Calculated properties

* KCuCdS2 [I-4m2, #119]: r2SCAN theoretical band gap 1.2 eV
* platinic oxide [Fd-3m, #227]: HSE06 theoretical band gap 3.5 eV; vs expt.: PtO2 (P-3m1): band gap 1.8 eV (nanostructure, quoted from Jin et al.)
* NH3F [R-3m, #166]: HSE06 theoretical band gap 8.3 eV
* YBiTe3 [R3m, #160]: optB86b-vdW theoretical band gap 1.0 eV
* Li2BaGeO4 [P6_3cm, #185]: r2SCAN theoretical band gap 4.6 eV
* copper(I) orthovanadate [I-42m, #121]: HSE06 theoretical band gap 1.8 eV; vs expt.: optical gap 1.17 eV (roughly, at an unstated temperature, by diffuse reflectance, on a powder)
* KLu2F7 [Cmmm, #65]: r2SCAN+rVV10 theoretical band gap 6.4 eV
* Bi4HgSe7 [C2/m, #12]: HSE06 with spin-orbit coupling theoretical band gap 0.4 eV
* nickel(II) aluminate [Imma, #74]: r2SCAN+U theoretical band gap 3.0 eV; vs expt.: NiAl2O4 (spinel, Fd-3m): optical gap 3.34 eV (ceramic, 298 K, UV-Vis absorption)
* CsSnF3 [R3c]: HSE06 theoretical band gap 4.7 eV
* LiCaPd2Sb2 [P-3m1, #164]: r2SCAN theoretical band gap 0.0 eV
* OsP2O [P2_1/m, #11]: HSE06 theoretical band gap 0.3 eV
* Mn3PtH [P-4m2, #115]: r2SCAN theoretical band gap 0.0 eV
* vacancy-ordered double perovskite rubidium hexachlorohafnate [Fm-3m, #225], start: r²SCAN: GW (G₀W₀@r2SCAN) theoretical band gap 7.1 eV
* Nb2O4(TeO3) [P2_12_12_1, #19]: HSE06 theoretical band gap 3.9 eV
* CaInSbTe [P3m1]: HSE06 theoretical band gap 1.1 eV
* double perovskite Ba2LuSbO6: G0W0 with spin-orbit coupling theoretical band gap 6.0 eV
* Pd4Te3 [Pm-3m]: PBEsol theoretical band gap 0.0 eV
* cupric telluride [P4/nmm, #129]: r2SCAN+rVV10 theoretical band gap 0.0 eV
* RbNaCu2Br4 [I222, #23]: r2SCAN theoretical band gap 2.4 eV
* K3Au2Hg [Cmcm, #63]: r2SCAN+rVV10 theoretical band gap 0.0 eV
* CdBeTe2 [I-42d, #122]: an optimally tuned hybrid with spin-orbit coupling theoretical band gap 2.9 eV
* half-Heusler LiCdSb: HSE06 theoretical band gap 1.1 eV
* KC2N3 [Cmcm]: HSE06+D3 theoretical band gap 4.3 eV